Computed values

With DFT (LDA), we obtain for Sr₂TiRuO₆ (P4/mmm) a cell volume per atom of 11 Å³ per atom. With DFT-PBEsol, we obtain for Pb₂SnS₃ (P3̄m1) a cell volume per atom of 25 Å³ per atom. Calculations on Ti₃MoCN (Imm2) ([010] axis strained uniaxially by -3%) with CHGNet 0.3.0 (machine-learned potential) yield a cell volume per atom of 13 Å³ per atom. With MACE-MPA-0 (machine-learned potential), we obtain for CoAg2Cu (P2/m) (-1.6% biaxial strain in the (010) plane) a cell volume per atom of 15 Å³ per atom. Calculations on cubic perovskite SrNbO₃ (Pm3̄m) ([110] axis strained uniaxially by -1.5%) with DFT-PBE yield a cell volume per atom of 13 Å³ per atom. Measurements on unstrained SrNbO3 (Pnma) find a volume of 13.07 Å³/atom (diffraction). Calculations on Al₄C₂Ge (R3m) with DFT (LDA) yield a cell volume per atom of 14 Å³ per atom. Calculations on L12 AuCu3 (Pm-3m) (at 8 GPa) with MACE-MPA-0 (machine-learned potential) yield a cell volume per atom of 13 Å³ per atom. Experimentally, AuCu3 (Pm-3m) at ambient pressure has a volume of 13.08 Å³/atom (diffraction). Calculations on mu-Ta₇Fe₆ (biaxially strained by -0.8% in the (0001) plane) with CHGNet 0.3.0 (machine-learned potential) yield a cell volume per atom of 15 Å³ per atom. Calculations on PtNi3Ge2Si2 (Pm) (-1.5% uniaxial strain along [001]) with DFT-PBE yield a cell volume per atom of 14 Å³ per atom. Calculations on BaAl₂SnO₆ (R32) with DFT-PBEsol yield a cell volume per atom of 11 Å³ per atom. Calculations on HfMoTi₂O₈ (Cmm2) with SevenNet-0 (machine-learned potential) yield a cell volume per atom of 12 Å³ per atom. Calculations on rocksalt hafnium carbide (biaxially strained by +0.5% in the (001) plane) with DFT-PBEsol yield a cell volume per atom of 12 Å³ per atom. Calculations on ordered MnS₀.₅Te₀.₅ (Cm) with DFT-PBEsol yield a cell volume per atom of 21 Å³ per atom. With DFT-PBEsol, we obtain for antiperovskite Ti₃AlN (pressure: 1.5 GPa) a cell volume per atom of 14 Å³ per atom. With DFT-r2SCAN, we obtain for Ag3In4 (I4/mmm) (+0.75% uniaxial strain along [001]) a cell volume per atom of 22 Å³ per atom. Calculations on In₂GaAs₂Sb (Imm2) (biaxially strained by -1.5% in the (001) plane) with MACE-MPA-0 (machine-learned potential) yield a cell volume per atom of 29 Å³ per atom. Calculations on ZrTiO4 (C2) with rigid-ion Morse (force field) yield a cell volume per atom of 26 Å³ per atom. With DFT-PBEsol, we obtain for Li5PO (F-43m) a cell volume per atom of 14 Å³ per atom. Calculations on KF (Fm-3m) with DFT-PBE yield a cell volume per atom of 20 Å³ per atom. Measurements on it find a volume of 19.11 Å³/atom (diffraction). With PET-OMat-S (machine-learned potential), we obtain for YSc₂AlN₄ (C2/m) a cell volume per atom of 12 Å³ per atom. With PET-OMat-S (machine-learned potential), we obtain for ZrTi3O8 (Cmmm) a cell volume per atom of 11 Å³ per atom. With GFN1-xTB (tight binding), we obtain for SnSi₂ (P6/mmm) (remark: doubtful: it relaxed to a cell whose proportions differ from the given one's by over 8%) a cell volume per atom of 17 Å³ per atom. With DFT-PBE, we obtain for FeNi₅ (P3̄m1) ([0001] axis strained uniaxially by +2.4%) a cell volume per atom of 11 Å³ per atom. Calculations on 4H-SiC (P63mc) (+2% uniaxial strain along [0001]) with EDIP (force field) yield a cell volume per atom of 11 Å³ per atom. When unstrained SiC (R3m) is measured, the volume is 10.36 Å³/atom (diffraction). With DFT (LDA), we obtain for aluminum (Al) (I4₁/amd) a cell volume per atom of 18 Å³ per atom. Experiment gives Al (Fm-3m) a volume of 16.41 Å³/atom (diffraction). Calculations on Al₂NP (R3m) with DFT-PBEsol yield a cell volume per atom of 15 Å³ per atom. With PET-OMat-S (machine-learned potential), we obtain for Cd2SbCl (P3m1) a cell volume per atom of 31 Å³ per atom. Calculations on Zr₉CoNi₆In₁₄ (Fm3̄m) with DFT-PBE yield a cell volume per atom of 20 Å³ per atom. With DFT (LDA), we obtain for Fe2CoNi (P2/m) a cell volume per atom of 10 Å³ per atom. Calculations on CaMg₂As₂ (P3̄m1) (biaxially strained by +1.6% in the (0001) plane) with PBE+D4 (remark: doubtful: the cell isn't fully relaxed) yield a cell volume per atom of 24 Å³ per atom. Measurements on unstrained CaMg2As2 (P-3m1) find a volume of 23.26 Å³/atom (diffraction). Calculations on CaSrNb₂O₆ (P4/mmm) with DFT-PBEsol yield a cell volume per atom of 13 Å³ per atom. With PET-MAD-S 1.6 (machine-learned potential), we obtain for Cd2SSe (Pmc21) (Pmc21 order with 25% unlike pairs) a cell volume per atom of 27 Å³ per atom.